First-principles data

Zn3HgSe4 (Pm) | DFT-PBE | directional harmonic mean hole mass ⟨1/m_h*⟩⁻¹ 0.177 m₀
Co2Ni2GeSi3 (Pm), +1.5% biaxial strain in the (001) plane | DFT-PBE | volume 12.5 Å3/atom
RuAl (Pm-3m), lattice fixed to that of NiAl | PET-OMat-S (machine-learned potential) | longitudinal sound velocity v_l (polycrystalline) 7.662 km/s | transverse wave speed c_T in a polycrystalline solid 4.030 km/s | Debye temperature derived from elastic moduli 585.8 K
YRu2P2 (I4/mmm) | DFT-r2SCAN | volume 15.6 Å3/atom
LiTaO3 (R-3c) | AM05 | volume 10.7 Å3/atom [experimental value: LiTaO3 (R3c): volume 10.56 Å³/atom (diffraction)]
Sr2PbNbO6 (P4mm) | DFT-PBE | mean density of states in a window of roughly ±0.2 eV centred on E_F 0.178 states/eV per atom | E − E(P4/mmm) -38.17 meV/atom
HfZr2TiO8 (C222), -2% uniaxial strain along [100] | MACE-MPA-0 (machine-learned potential) | elastic strain energy 2.237 meV/atom | applied uniaxial stress (σ > 0 for tension) -2.556 GPa
ordered Sn0.5Si0.5O2 (P21) | optB86b-vdW | m_e* 0.58 m₀
ordered W0.375Mo0.625 (C2), +2.4% (001) biaxial strain | DFT-r2SCAN | calculated energy band gap 0.00 eV
trigonal BaSi2 (P-3m1) | PBE+SOC | mean density of states in a window of roughly ±0.2 eV centred on E_F 0.383 states/eV per atom | mean Fermi velocity ⟨v_F⟩ 5.695 10⁵ m/s
CoNiSi (F-43m), on the lattice of PtNiSi | WC | mean density of states in a window of roughly ±0.2 eV centred on E_F 1.807 states/eV per atom | mean Fermi velocity ⟨v_F⟩ 1.741 10⁵ m/s | spin polarization near the Fermi level -70.24 % | maximum site-projected spin moment 1.549 Bohr magnetons
Ba3HfTi2O9 (P4/mmm) | DFT-HSE06 | calculated energy band gap 3.14 eV
ZnSbBiO (P4/nmm), under 3 GPa pressure | DFT-r2SCAN | cell parameter a 3.959 angstrom | lattice parameter c 9.969 angstrom | crystallographic density D_x 8.757 g/cm3 | average nearest-neighbor distance 2.533 angstrom
TiCrCN (R3m) | SevenNet-0 (machine-learned potential) (remark: not the ground state) | formation energy -0.79 eV atom⁻¹
YScAlN3 (P3m1), +0.5% (0001) biaxial strain | MACE-MPA-0 (machine-learned potential) | lowest Γ-point phonon frequency excluding acoustic modes (imaginary reported as negative) 129.6 cm-1
elpasolite Cs2LiYCl6 (Fm-3m) | DFT-PBE | total (electronic + ionic) dielectric constant 14.7
W3VSi5 (Imm2) | DFT-PBE | crystallographic density D_x 9.834 g/cm3 | average nearest-neighbor distance 2.626 angstrom | cell parameter a 3.228 angstrom | lattice parameter b 9.661 angstrom | lattice parameter c 8.045 angstrom | mean distance between the vanadium site and the 10 closest atoms 2.660 angstrom
PbCd4SeTe4 (R3m) | MACE-MPA-0 (machine-learned potential) | volume 37.5 Å3/atom
RuRh (Pm-3m) | SCAN (remark: doubtful) | E − E(CuPt-type) 436.8 meV/atom
Mo, uniaxial strain ε = -1.2% along [111] | PET-OMAD-S (machine-learned potential) | elastic strain energy 1.420 meV/atom | applied uniaxial stress (σ > 0 for tension) -2.591 GPa
WPI (P-6m2) | rev-vdW-DF2 | volume 20.4 Å3/atom
La3Co4Si4 (Immm) | DFT-PBE | volume 18.2 Å3/atom
TaAl3 (P4/mmm) | EAM (force field) (remark: doubtful: it relaxed to a cell whose proportions differ from the given one's by over 8%) | volume 17.2 Å3/atom [experimental value: TaAl3 (I4/mmm): volume 15.75 Å³/atom (293 K, diffraction)]
Ir2Cu3Al3 (P-6m2), at 6 GPa | DFT-PBE | volume 14.3 Å3/atom
Mg4OsN4 (P-43m) | DFT-PBE | spin polarization near the Fermi level -20.55 % | maximum site-projected spin moment 1.044 Bohr magnetons
NiPd (R-3m), lattice fixed to that of NiFe | DFT-PBEsol | magnetization M 0.47 Bohr magnetons per atom
ThCr2Si2-type BaRh2As2 (I4/mmm), -1% uniaxial strain along [100] | DFT-r2SCAN | mean density of states in a window of roughly ±0.2 eV centred on E_F 0.633 states/eV per atom | elastic strain energy 0.752 meV/atom | applied uniaxial stress (σ > 0 for tension) -1.177 GPa
SnMg (Fm-3m) | PET-OMat-S (machine-learned potential) (remark: without LO-TO splitting) | highest optical phonon frequency at Γ 202 cm-1
Na8InHg3Pb4 (P-6m2), ε_biax = +3% in the (0001) plane, all other strains zero | DFT-r2SCAN (remark: doubtful: it includes the strain energy of another functional's geometry) | elastic strain energy 24.11 meV/atom
Ta2ZrMoC2 (P3m1), lattice fixed to that of Ta2VMoC2 | SCAN | mean density of states in a window of roughly ±0.2 eV centred on E_F 0.435 states/eV per atom
ordered Sn0.5Ge0.5Te (R-3m), applied [1-100]–[0001] shear of +4.5% | B3LYP | calculated direct band gap 0.731 eV
Ni4Cd3Si3 (Pm) | DFT (LDA) | mean density of states in a window of roughly ±0.2 eV centred on E_F 0.276 states/eV per atom